According to DFT (LDA), PtSnTe4 (P-3m1) has a formation enthalpy of -0.23 eV per atom. According to MACE-MPA-0 (machine-learned potential), HgI6K2Sn (P4/mmm) has a formation enthalpy of -0.91 eV per atom. At the hybrid DFT (HSE06) level, SnFCl (P4/nmm) shows a calculated lowest direct bandgap of 3.896 eV. According to SevenNet-0 (machine-learned potential), Fe5Y (P6/mmm) (-3% biaxial strain in the (0001) plane, other dimensions held) has a strain energy of 18.21 meV atom⁻¹ and a mean in-plane stress σ∥ (positive = tensile) of -7.400 GPa. At the DFT (PBE) level, Co5NiPd (Cm) shows a shortest Pd nearest-neighbour distance of 2.554 Å and a maximum first-shell bond length around palladium of 2.616 Å. According to DFT (PBEsol), spinel MgO4Rh2 (-1% biaxial strain in the (111) plane) has an average electron effective mass of 0.64 m₀. At the r²SCAN+rVV10 level, PdTe2 (P-3m1) shows a cell volume per atom of 24.6 Å^3/atom. In the lab, it shows a volume of 23.90 Å³/atom (113 K, diffraction). At the DFT (PBE) level, GeO6Si2 (C2) shows a cell volume per atom of 13.7 Å^3/atom. At the PET-MAD-S 1.6+D3(BJ) (machine-learned potential) level, BiSb3Te6 (R3m) (-1.2% uniaxial strain along [1-100]) shows a cell volume per atom of 33.2 Å^3/atom. At the r²SCAN+D3(BJ) level, Nb4Se8V (P63/mmc) (at 2 GPa) shows a density of states within about 0.4 eV of the Fermi energy of 0.342 states/eV per atom, a spin polarization near the Fermi level of 15.47 % and a maximum atom-resolved spin moment of 1.842 Bohr magnetons. At the r²SCAN+rVV10 level, IIn4O4P (C2/m) (on the lattice of Bi4PO4I) shows a calculated E_gap of 0.00 eV. At the DFT (PBEsol) level, HfO6SnSr2 (Fm-3m) shows a cell volume per atom of 13.6 Å^3/atom.